Calculations on Ba<sub>6</sub>EuF<sub>12</sub>Cl<sub>2</sub> (space group P-6) with PBE+U yield an a-axis lattice constant of 10.64 Å and a unit-cell edge length c of 4.189 Å. In experiments on Ba6EuF12Cl2 (P-6), a = 10.593, c = 4.164 Å (diffraction).
With r2SCAN+rVV10, we obtain for rock salt zirconium mononitride (space group Fm-3m) an atomic volume of 12.0 Å^3/atom. In the lab, it shows a volume of 11.99 Å³/atom (diffraction).
Calculations on AlGa<sub>3</sub>N<sub>4</sub> (space group P3m1) (-2.25% uniaxial strain along [11-20], other dimensions held) with r2SCAN meta-GGA yield a wavenumber of the lowest-lying optical phonon at the Brillouin zone centre (negative if imaginary) of 108.7 cm⁻¹.
With r2SCAN meta-GGA, we obtain for L12 Au<sub>3</sub>Ni (at 6 GPa) (remark: doubtful) an electronic DOS in a window of about ±0.2 eV centered on the Fermi energy of 0.542 states/eV per atom.
With DFT (PBEsol), we obtain for a 2D sheet of WMo<sub>2</sub>S<sub>4</sub>TeSe (-3% biaxial strain in its plane) a calculated bandgap energy of 1.33 eV.
Calculations on scandium niobate (space group P-4m2) (at 6 GPa) with DFT (PBE) yield a dilatation ΔV/V of -3.389 %.
Calculations on Co<sub>2</sub>Pt<sub>2</sub>SiGe (space group P-6m2) with r2SCAN meta-GGA (remark: doubtful) yield a ΔE<sub>f</sub> of -0.26 eV atom⁻¹.
Calculations on HfCoNiSi2 (space group C2) with DFT (PBEsol) (remark: doubtful: it includes the strain energy of another functional's geometry) yield an E − E(I-4m2 ordering) of -9.374 meV atom⁻¹.